Formula	Space group	Method	Result	experimental value
CoO4Pt	P21/c, No. 14	r2SCAN meta-GGA	bulk modulus K 290 GPa	-
HfLi2MgS4	I-4m2, No. 119	r2SCAN meta-GGA	net magnetization 0.00 μB/atom	-
CoMnN3P	Cc, No. 9	HSE06 hybrid DFT	calculated energy band gap 2.62 eV	-
NaPZn	P4/nmm, No. 129	DD-RSH-CAM with spin-orbit coupling	calculated energy band gap 2.20 eV	-
tetragonal barium titanate	P4mm, No. 99	r²SCAN+rVV10	V/N 12.8 A^3/atom	volume 12.86 Å³/atom (diffraction)
orthorhombic Sb2Se3	Pnma	r²SCAN+D4	V/N 28.1 A^3/atom	volume 26.92 Å³/atom (diffraction)
Hg2Na10O7	Fmm2, No. 42	r2SCAN meta-GGA	V/N 16.3 A^3/atom	-
Ba2Ge2MgZn	P-4m2, No. 115	r2SCAN meta-GGA	V/N 27.5 A^3/atom	-
Ba2ZnP2	Ibam	r²SCAN+rVV10	net magnetization 0.00 μB/atom	-
ScOsGa2	P4/mmm	r2SCAN meta-GGA	net magnetization 0.14 μB/atom	-
silver(II) sulfate	C2/c, No. 15	r2SCAN meta-GGA	calculated min. direct gap 0.54 eV	-
O6Pt2Th	P21/m, No. 11	r²SCAN+rVV10	mass density 10.44 g/cm³; signed distance to the hull of all other phases (positive above) 134 meV atom⁻¹; cohesion energy 5.70 eV per atom	-
Mg2HfO4	Imma	r²SCAN+rVV10	V/N 11.6 A^3/atom	-
CdZn4	P-3m1, No. 164	r2SCAN meta-GGA	calculated energy band gap 0.00 eV	-
Li2CuGaAs2	I-42d	HSE06 hybrid DFT	calculated energy band gap 1.01 eV	-
La2Rh17	R-3m, No. 166	r2SCAN meta-GGA	net magnetization 0.23 μB/atom	-